First-principles data

r2SCANh run on ε-indium sulphide finished: theoretical largest eigenvalue gap in the neighborhood of the Fermi level = 1.593 eV, theoretical electronic gap between occupied and empty levels = 1.593 eV; vs experimental value: In2S3 (I41/amd): band gap = 2.1 eV
hybrid DFT (HSE06) run on CdZn3O4 [Pmn21], Se substituting for O (site 1 of 3), 1 in 16 finished: theoretical largest eigenvalue gap in the neighborhood of the Fermi level = 1.861 eV, theoretical electronic gap between occupied and empty levels = 1.861 eV; vs experimental value: CdZn3O4 (alloy, P63mc): band gap = 2.46 eV (film, near-band-edge luminescence)